Calculated properties

At the vdW-DF-cx level, ZrN (space group P63/mmc, No. 194) shows an average volume per atom of 12 Å^3/atom. When ZrN (Fm-3m) is measured, the volume is 11.99 Å³/atom (diffraction).
At the SevenNet-l3i5 (machine-learned potential) level, GaPtLi2 (space group F-43m, No. 216) ((110) plane strained biaxially by -3%) shows an average volume per atom of 13 Å^3/atom. Experimentally, unstrained GaPtLi2 (F-43m) has a volume of 13.97 Å³/atom (diffraction).
According to PET-MAD-S 1.6 (machine-learned potential), Li2Pt5Zn5 (space group Cmm2) (-0.5% biaxial strain in the (001) plane) has an average volume per atom of 17 Å^3/atom.
According to DFT (PBE), NiPtCoW (space group Pmmm, No. 47) has an average volume per atom of 13 Å^3/atom.
At the DFT (PBE) level, Be2MgP2 (space group P-3m1, No. 164) ([11-20] axis strained uniaxially by -2.4%) shows an average volume per atom of 14 Å^3/atom.
According to DFT-LDA, chalcopyrite GaAgS2 (space group I-42d, No. 122) has an average volume per atom of 21 Å^3/atom. Experiment gives it a volume of 21.15 Å³/atom (diffraction).
According to WC, zinc-blende ZnS (space group F-43m, No. 216) ((111) plane strained biaxially by -2%) has an average volume per atom of 19 Å^3/atom. As measured, unstrained ZnS (F-43m) has a volume of 19.78 Å³/atom (diffraction).
According to CHGNet 0.3.0 (machine-learned potential), ordered Hf0.5Zr0.5O2 (space group I-4m2, No. 119) has an average volume per atom of 15 Å^3/atom.
According to DFT (PBEsol), NaH (space group Fm-3m, No. 225) ([001] axis strained uniaxially by +1.2%) has an average volume per atom of 14 Å^3/atom. In the lab, unstrained NaH (Fm-3m) shows a volume of 14.53 Å³/atom (diffraction).
According to PET-MAD-S 1.6 (machine-learned potential), ordered In0.4Ga0.6Sb (space group Imm2, No. 44) ([100] axis strained uniaxially by -2.4%) has an average volume per atom of 31 Å^3/atom.
According to rev-vdW-DF2, W3N8 (space group Cmmm, No. 65) ((100) plane strained biaxially by -1%) has an average volume per atom of 12 Å^3/atom.
At the DFT (PBEsol) level, Ba8Sb4OH2 (space group I4/mmm, No. 139) shows an average volume per atom of 33 Å^3/atom.
At the PET-OMat-S (machine-learned potential) level, B2 ZnMn (space group Pm-3m, No. 221) shows an average volume per atom of 14 Å^3/atom. Experimentally, it has a volume of 14.47 Å³/atom (diffraction).
At the MACE-MPA-0+D3(BJ) (machine-learned potential) level, Al3Sc4N7 (space group R-3m, No. 166) ((0001) plane strained biaxially by +1%) shows an average volume per atom of 10 Å^3/atom.
According to DFT (PBE), BaCdF4 (space group R-3m) has an average volume per atom of 17 Å^3/atom.
According to Stillinger-Weber (force field), Cd3HgS2Se2 (space group P3m1, No. 156) ((0001) plane strained biaxially by +3%) has an average volume per atom of 27 Å^3/atom.
At the DFT-LDA level, CoFePt2Ni4 (space group Pmmm) (+0.8% biaxial strain in the (001) plane) shows an average volume per atom of 12 Å^3/atom.
At the MACE-MPA-0 (machine-learned potential) level, TiSnBa2O6 (space group Pmm2, No. 25) shows an average volume per atom of 14 Å^3/atom.
At the DFT (PBEsol) level, CoIn2F4 (space group I4/mmm, No. 139) shows an average volume per atom of 16 Å^3/atom.
At the MACE-MPA-0 (machine-learned potential) level, LuYO3 (space group P3m1, No. 156) (ordered, space group P3m1, 17% unlike pairs) shows an average volume per atom of 13 Å^3/atom.
At the PET-OMAD-S+D3(BJ) (machine-learned potential) level, scheelite-type HfGeO4 shows an average volume per atom of 10 Å^3/atom. Measurements on HfGeO4 (I41/a) find a volume of 10.34 Å³/atom (diffraction).
According to GFN1-xTB (tight binding), ordered GaAs0.8Sb0.2 (space group I-4m2, No. 119) has an average volume per atom of 25 Å^3/atom.
According to WC, NiPtSi2 (space group Pmn21, No. 31) has an average volume per atom of 14 Å^3/atom.
According to MACE-MPA-0 (machine-learned potential), cubic PbCsF3 ((001) plane strained biaxially by -2%) has an average volume per atom of 23 Å^3/atom. As measured, unstrained PbCsF3 (Pm-3m) has a volume of 21.77 Å³/atom (diffraction).